According to DFT (r2SCAN), the (001) surface of Th2SbN2 (I4/mmm) has a work function of 5.2 eV.
At the DFT (PBE) level, the Cl–Si(O)(O)–O–Si–Cl dimer under −0.5% strain shows a strain and crowding energy of 0.87 eV per dimer and an ionisation energy of 5.56 eV.
At the r²SCAN+rVV10 level, gallium aluminum sulfide (GaAlS3) (Cmc2_1) shows a theoretical least direct gap of 3.02 eV.
According to DFT (r2SCAN), Sc2Ni3Sn2 (R3m) has a volume of 17 Å³ per atom.
At the r²SCAN+rVV10 level, lead tin fluoride (PbSnF8) (P4/mmm) shows a formation energy of -2.4 eV per atom.
According to r²SCAN+U, a neutral vacancy on the oxygen sublattice in chromium trioxide (Ama2) (under oxygen-rich conditions) has a formation energy of 0.8 eV.
At the DFT (r2SCAN) level, the (110) surface of SrPdP (P21/c) shows a work function of 2.8 eV.
At the DFT (r2SCAN) level, Zn2ZrGe4O12 (P4/nbm) shows a theoretical band gap of 3.4 eV.
At the r²SCAN+rVV10 level, calcium thioaluminate (Fd-3m) shows a net magnetic moment of 0.0 μB per atom.
According to DFT (r2SCAN), calcium lanthanum niobium oxide (Ca2LaNbO6) (R3) has a density of 4.86 g/cm³, an energy above competing phases of 15 meV/atom and a cohesive energy of 6.50 eV/atom.
According to DFT (r2SCAN), magnesium fluoride (P-31m) has a bulk modulus of 101 GPa. In experiments on MgF2 (P42/mnm), the bulk modulus is 99.1 GPa.
According to DFT (r2SCAN), Li4SiTeS3 (Pnma) has a theoretical least direct gap of 2.85 eV.
According to a learned potential, which relaxed it where DFT didn't, the Cs-Ti-Pt-Pb compound CsTiPt5Pb2 (P4/mmm) has a volume, as a learned potential alone relaxes it of 22.07 Å³ per atom, a formation energy, as a learned potential alone relaxes it of -0.541 eV per atom and an energy above rivals, as a learned potential alone relaxes it of -30 meV per atom.
According to r²SCAN+rVV10, the (001) surface of SrCu2O2 (I41/amd) has a surface energy of 1.2 J/m².
According to DFT (PBE), the (001) surface plane of lithium scandium hafnium germanide (LiScHf2Ge2) (P-4m2) has a surface energy of 1.4 J/m².
At the DFT (r2SCAN) level, cerium nickel rhodium phosphide (Ce2Ni7RhP) (Amm2) (remark: the magnetic order is undecided) shows a largest atomic moment of 0.09 μB, a magnetisation of 0.00 T, a size of the spin polarisation at Fermi level of 12 % and a lead of parallel spins over the best other order of 0.0 meV per magnetic atom.
At the DFT (r2SCAN) level, lanthanum copper arsenide (LaCuAs2) (P4/nmm) shows a net magnetic moment of 0.0 μB per atom.
According to our DFT code (r²SCAN), WS2, doped with 10^20 cm⁻³ Nb, grown at 900 °C with anion share 0.7 (remark: an upper limit) has a log10 of the compensating charge per cm³ of 12.
According to DFT (r2SCAN), LaRu2Ge2 (I4/mmm) has a density of 8.58 g/cm³, an energy above competing phases of -128 meV/atom, a cohesive energy of 5.59 eV/atom and a states at Fermi level of 0.38 per eV per atom.
At the VASP (PBEsol) level, Cu2O:Na (N_Na = 10^18 cm⁻³, T_growth = 1010 °C, anion share = 0.5) shows an acceptor level of 0.145 eV.
According to r²SCAN+rVV10, a (103)-oriented tungsten digermanide surface (I4/mmm) has a work function of 4.5 eV.
At the r²SCAN+rVV10 level, TlBiSb2O8 (C2) shows a net magnetic moment of 0.0 μB per atom.
According to DFT (PBE), potassium titanium oxide (KTiO2) (R-3m) (spin-restricted) has a theoretical band gap of 0.0 eV.
According to DFT (r2SCAN), yttrium nickel boride (Y3Ni7B2) (R-3m) has a net magnetic moment of 0.0 μB per atom.
At the DFT (r2SCAN) level, calcium chromium sulfide (Ca26CrS27) (I4/mmm) shows a volume of 23 Å³ per atom.
According to DD-r²SCANH, orthorhombic lithium titanyl phosphate has an excess of the least direct gap over the band gap by DD-r2SCANH of 0.04 eV.
According to r²SCAN+rVV10, beryllium zirconium telluride (Be2ZrTe4) (R-3m) has a formation energy of -0.6 eV per atom.
According to DFT (r2SCAN), AcScO3 (Pnma) has a volume of 14 Å³ per atom.
According to DFT (r2SCAN), MgPd2Sn (P4/mmm) has a net magnetic moment of 0.0 μB per atom.
At the hybrid DFT (HSE06) level, Si(111) terminated with 2/3 H and 1/3 I under −2.3% strain shows an ionisation potential of 5.16 eV and an electron affinity of 4.30 eV.
According to r²SCAN+rVV10, WC-type molybdenum mononitride has a volume of 10 Å³ per atom. Measurements on MoN (P63mc) find a volume of 10.01 Å³/atom (diffraction).
According to hybrid DFT (HSE06), α-silver gallium oxide (R-3m) has a theoretical least direct gap of 3.47 eV. When AgGaO2 (β, cristobalite structure, Pna21) is measured, the band gap is 2.18 eV.